Calculated properties

PBEsol run on PtSn4 (Ccce), +1% biaxial strain in the (001) plane finished: longest Sn–neighbour distance in the first coordination sphere = 3.048 Å, lattice strain Δd/d0 of the (001) planes = -0.758 %
HSE03 run on SiO2 (P3_221), at 9 GPa finished: theoretical band gap = 7.83 eV; vs measured: SiO2 (hexagonal, P3121) at ambient pressure: band gap = 8.9 eV (direct)
PBE run on alpha-CsPbCl3 (remark: without LO-TO splitting) finished: top zone-centre optical mode = 109 cm-1
MACE-MPA-0 (machine-learned potential) run on Fe2CoNiB4 (Pm) (remark: without LO-TO splitting) finished: top zone-centre optical mode = 689 cm-1
r2SCAN run on K4AgAuBi2 (C2/m), -1% biaxial strain in the (100) plane (remark: doubtful) finished: electron band mass = 0.28 m₀
PBEsol run on Pb2CGe (Cm) finished: electronic DOS in a window of about ±0.4 eV centered on the Fermi energy = 0.343 states/eV per atom
PW91 run on GeBiSbS4 (I-4m2) finished: cell volume per atom = 25.1 Å3/atom
GFN1-xTB (tight binding) run on rutile (TiO2), -1.5% biaxial strain in the (001) plane (remark: without LO-TO splitting) finished: top zone-centre optical mode = 700 cm-1; vs measured: unstrained TiO2 (rutile, P42/mnm): highest zone-centre phonon = 826 cm⁻¹ (single crystal, B2g mode)
PBE run on HfZrSiGeO8 (Cm) finished: cell volume per atom = 12.1 Å3/atom
PET-OMAD-S (machine-learned potential) run on Al7As6Sb (I-4m2) finished: cell volume per atom = 23.7 Å3/atom
MACE-MPA-0 (machine-learned potential) run on Sr2HfPbO6 (I4/m) finished: cell volume per atom = 14.5 Å3/atom
MS2 run on Ni4SiGe3 (Pm) (remark: doubtful: it includes the strain energy of another functional's geometry) finished: heat of formation = -0.35 eV atom⁻¹
r2SCAN run on WSSe, atomically thin sheet, +1.6% biaxial strain in its plane (remark: doubtful) finished: conduction band minimum below the vacuum level = 4.49 eV
LDA (VWN) run on VReS4, atomically thin sheet, -2% biaxial strain in its plane (remark: doubtful) finished: electron band mass = 0.63 m₀
PBE run on CoNi3Ge2Si2 (Pm), +1.6% biaxial strain in the (010) plane, other dimensions held finished: electronic DOS in a window of about ±0.2 eV centered on the Fermi energy = 0.318 states/eV per atom, E_strained − E_unstrained = 6.399 meV/atom, mean biaxial stress (tension positive) = 4.950 GPa
PBE run on InGaAs2 (R-3m), on the lattice of InGaP2 finished: mean nearest-neighbor separation = 2.638 Å, mean distance between the arsenic site and the 6 closest atoms = 2.678 Å
PBEsol run on w-BN (P6_3mc) finished: VRH shear modulus G = 389.6 GPa, polycrystalline Young's modulus (Hill) = 875.0 GPa, c11 = 951.1 GPa, c12 = 139.9 GPa, c13 = 62.21 GPa; vs measured: BN (cubic, F-43m): shear modulus = 409 GPa (isotropic average); BN (hexagonal, P63/mmc): Young's modulus = 84 GPa (ceramic)
HSE06@PBE run on InAlO3 (R-3) finished: theoretical band gap = 4.27 eV
PET-OMat-S (machine-learned potential) run on Al8C3Sn3 (C2/m) finished: lowest zone-center optical phonon frequency (negative if imaginary) = -284.1 cm-1
GLLB-SC run on alpha-PbF2 (Pnma), +3.6% biaxial strain in the (001) plane, other dimensions held finished: hole effective mass mh* harmonically averaged over directions = 2.516 m₀
PBEsol run on Sr3CrN3 (P6_3/m), +2% uniaxial strain along [1-100] finished: theoretical band gap = 0.00 eV
LDA run on Fe3Co2Ni (Cmmm) finished: total magnetic moment per atom = 2.06 Bohr magnetons per atom
PBE run on Hf3VO8 (Pmmm) finished: theoretical band gap = 0.00 eV
rigid-ion Morse (force field) run on rutile SnO2 (P4_2/mnm), +2% uniaxial strain along [100] finished: cell volume per atom = 12.0 Å3/atom; vs measured: unstrained SnO2 (P42/mnm): volume = 11.97 Å³/atom (diffraction)
PBEsol run on Al2TaNbO8 (Cm) finished: hole effective mass mh* harmonically averaged over directions = 2.779 m₀, VRH shear modulus G = 79.93 GPa, polycrystalline Young's modulus (Hill) = 210.2 GPa, Poisson's ratio (Voigt–Reuss–Hill average) = 0.315, polycrystalline longitudinal sound velocity = 7.431 km s⁻¹
PBEsol run on YScAl2O6 (P21/c) finished: electron band mass = 0.47 m₀
PBE run on Mo2Pd3 (Cmcm) finished: cell volume per atom = 15.2 Å3/atom
PBE+D3(BJ) run on Sc2Se2Te (R3m), -1.5% biaxial strain in the (0001) plane finished: E_strained − E_unstrained = 3.987 meV/atom, mean biaxial stress (tension positive) = -1.562 GPa
PBEsol run on HfMoN2 (P-6m2) (remark: without LO-TO splitting) finished: top zone-centre optical mode = 608 cm-1
MACE-MPA-0+D3(BJ) (machine-learned potential) run on rocksalt RbBr (Fm-3m), +3% biaxial strain in the (110) plane, other dimensions held finished: E_strained − E_unstrained = 6.659 meV/atom, mean biaxial stress (tension positive) = 0.833 GPa
r²SCAN+SOC run on Ba2ZrNbO6 (P4/mmm) finished: electronic DOS in a window of about ±0.2 eV centered on the Fermi energy = 0.238 states/eV per atom
PBEsol run on LaPt2GeSi (Pmm2), +4.5% biaxial strain in the (100) plane, other dimensions held finished: mean nearest-neighbor separation = 2.686 Å, shortest Si nearest-neighbour distance = 2.498 Å, longest Si–neighbour distance in the first coordination sphere = 2.586 Å